Calculated properties

1. cubic Ru2MoSc (space group Fm-3m): r2SCAN+rVV10 enthalpy of formation -0.24 eV/atom
2. BeInF3 (space group Pnma): r2SCAN+rVV10 elastic bulk modulus 20 GPa, shear modulus 12 GPa, tensile modulus 29 GPa
3. tetragonal ZnThPN (space group P4/nmm): r2SCAN+rVV10 enthalpy of formation -1.34 eV/atom
4. rhombohedral InNaS2 (space group R-3m), H at an interstitial site (H_{i}): r2SCAN, against HSE06's band edges depth of the hydrogen interstitial donor level below the conduction band edge 0.24 eV, acceptor level above the VBM 2.56 eV, depth of the defect's deepest level from the nearer band edge 0.24 eV
5. orthorhombic ReWSiB (space group Pmmm): r²SCAN magnetization M 0.00 μ_B/atom
6. trigonal RhCuRb2Cl6 (space group P-3m1): HSE06 calculated smallest direct gap 1.81 eV
7. cubic Mg3Gd (space group Fm-3m): r²SCAN magnetization M 0.00 μ_B/atom
8. P-doped (10^16.67 cm⁻³) ZnTe alloyed with 10% CdTe and grown at 700 °C with an anion share of 0.2: r2SCAN (remark: an upper limit) log10 of the number of compensating elementary charges per cm³ 12
9. monoclinic Mn2LiO4 (space group P2/m): r2SCAN+U enthalpy of formation -1.97 eV/atom; vs lab value: Mn2LiO4 (Fd-3m): formation enthalpy -1381 kJ/mol (298 K)
10. tetragonal PaTh2SbO5 (space group P4/nmm): r2SCAN+rVV10 (remark: the magnetic order is undecided) largest local moment 0.56 μB, spontaneous magnetization 0.00 T, magnitude of the spin polarisation P at the Fermi energy 0.0 %
11. orthorhombic Cu2NiBa2N2 (space group Cmce): r²SCAN ρ 5.82 g/cm^3, cohesive energy (E_coh) 4.08 eV/atom, DOS at the Fermi level 0.22 per eV per atom
12. W2Si3 (space group I4/mmm): r²SCAN ρ 11.00 g/cm^3, cohesive energy (E_coh) 6.05 eV/atom, DOS at the Fermi level 0.571 per eV per atom
13. orthorhombic Bi2SiO5 (space group Cmc21): r²SCAN particle flatness (Wulff model) 1.02, dominant facet family's share of the equilibrium crystal shape (ECS) area 52 %, ⟨γ⟩_Wulff 0.81 J/m², energy of formation for a particle 5 nanometres in size -1.888 eV/atom
14. monoclinic HgBaF4 (space group C2/m): r²SCAN magnetization M 0.00 μ_B/atom
15. sinhalite (AlMgBO4): r²SCAN magnetization M 0.00 μ_B/atom
16. cubic ScLiCs2Br6 (space group Fm-3m): r2SCAN+rVV10 V/N 31.0 Å^3/atom